formula; symmetry; system; theory; remark; result; experimental value
C15 NbCo2; -; neutral V_Co, 24-atom cell, Nb-rich; PBE; -; formation energy 1.8 eV; -
rocksalt NbC; Fm-3m; (001) face, 11.1 Å film; PBE; -; work function 3.7 eV; NbC (Fm-3m): work function = 3.8 eV
alpha-GeSe; -; sheet, 2 layers; HSE06@PBE; -; calculated smallest direct gap 1.449 eV; GeSe (Pnma): smallest direct gap = 1.52 eV (nanostructure, 4 layers, diffuse reflectance)
Rb4F2BrCl; P4/m; -; revPBE+D3(BJ); doubtful: it includes the strain energy of another functional's geometry; energy of mixing from Rb2FBr and Rb2FCl in the P4/mbm structure 1.831 meV/atom; -
Hf2ZrTiO8; Cmm2; (010) face, 6.8 Å film; PBE; -; surface energy 0.6 J/m2; -
Pt2GeSi; Pmma; Sn_Ge, 1 in 8; PBEsol; doubtful; density of states within about 0.4 eV of the Fermi level 0.198 states/eV per atom; -
TiSnSe4; C2/m; sheet, 1 layer; MACE-MPA-0 (machine-learned potential); doubtful: it includes the strain energy of another functional's geometry; formation energy -0.7 eV/atom; -
KReO4; C2/c; neutral H_i, 24-atom cell, from the pure elements; r2SCAN; doubtful: it includes the strain energy of another functional's geometry; formation energy 0.9 eV; -
InGaP2; R-3m; (11-20) face, 5.7 Å film; PBE; -; density of states within about 0.2 eV of the Fermi level 0.799 states/eV per atom; -
Si5C; I-4m2; N_C, 1 in 5; PBE; doubtful: it includes the strain energy of another functional's geometry; substitution energy -0.3 eV; -
Zn2SSe; P3m1; neutral S-on-Zn antisite (site 5 of 6), 36-atom cell, from the pure elements; PBEsol; -; formation energy 3.8 eV; -
AlB2-type NbB2; P6/mmm; (10-11) face, 8.3 Å film; PBEsol; -; density of states within about 0.2 eV of the Fermi level 0.251 states/eV per atom; -
LiMg2Ag; Fm-3m; (110) surface, 4.7 Å film; PBE; -; surface energy 0.7 J/m2; -
La2O2S; C2/m; under +1.2% of biaxial strain in the (10-10) plane; PBEsol; -; "lattice constant a 6.896 Å; lattice constant b 4.064 Å; lattice constant c 6.954 Å"; -
Pd3P2S8; P-3m1; Sn_P, 1 in 4; PBE+D3(BJ); -; "lattice constant a 6.775 Å; lattice constant c 7.360 Å; mean distance from the doped site to its 4 nearest neighbours 2.444 Å; change in volume per atom 0.956 %"; -
LaY3O6; P3m1; (11-20) face, 7.4 Å film; r2SCAN; -; "mean distance to the nearest neighbour 2.198 Å; distance between the film's outermost nuclei 6.008 Å; shortest distance between two atoms 2.090 Å"; -
Pb2SSe; P3m1; neutral S_Se, 36-atom cell, from the pure elements; SCAN; doubtful: it includes the strain energy of another functional's geometry; formation energy -0.2 eV; -
Sn3STe2; P-3m1; (10-10) surface, 11.2 Å film; LDA; -; work function 4.6 eV; -
Li2PtF6; P42/mnm; (001) surface, 18.3 Å film; PBEsol; -; "mean distance to the nearest neighbour 1.948 Å; distance between the film's outermost nuclei 16.73 Å; shortest distance between two atoms 1.876 Å"; -
S; P3121; Br_S, under +1.5% of biaxial strain in the (0001) plane, 1 in 24; HSE06@PBE; doubtful; calculated widest gap near the Fermi level 1.209 eV; undoped S (Fddd): band gap = 2.6 eV (300 K)
pyrite-type PdSe2; -; (001) face, 12.4 Å film; optB86b-vdW; doubtful; density of states within about 0.2 eV of the Fermi level 0.478 states/eV per atom; -
fluorite-type CoSi2; Fm-3m; (110) face, 7.6 Å film; PBE; -; density of states within about 0.2 eV of the Fermi level 0.696 states/eV per atom; -
D022 NbAl3; I4/mmm; Zr_Nb, 1 in 9; PBEsol; -; "lattice constant a 3.835 Å; lattice constant c 8.609 Å; mean distance from the doped site to its 12 nearest neighbours 2.845 Å; change in volume per atom 1.096 %"; -
WMo3S8; Pmm2; Re_Mo (site 3 of 3), 1 in 6; PBE; doubtful: it includes the strain energy of another functional's geometry; substitution energy 1.8 eV; -
Cd2SeTe; R3m; (11-20) face, 6.7 Å film; PBEsol; -; electron affinity 4.0 eV; -
In2GaSe2S; Cm; -; PBE+D3(BJ); -; calculated band gap 0.6 eV; -
GaAl2PAs2; P3m1; neutral V_Al (next to 1 As and 3 P), 24-atom cell, from the pure elements; PBEsol; doubtful; formation energy 4.4 eV; -
alpha-TiNI; Pmmn; neutral I-on-Ti antisite, 24-atom cell; PBE+D3(BJ); -; "mean outward shift of the defect site's first shell of neighbours -0.019 Å; largest shift of a host atom 0.382 Å"; -
1T-SnSe2; P-3m1; neutral Cu interstitial, 27-atom cell, Se-rich; PBE+D3(BJ); -; formation energy 0.4 eV; -
SnSi3; Pmn21; (100) face, 6.0 Å film, hydrogen-capped; GLLB-SC; -; calculated band gap 2.2 eV; -
Cd5S3SeTe; Cm; neutral Se_S (site 2 of 3), 30-atom cell, from the pure elements; SevenNet-l3i5 (machine-learned potential); -; formation energy 0.0 eV; -
Li2AuGa; F-43m; -; SCAN; -; density of states within about 0.4 eV of the Fermi level 0.290 states/eV per atom; -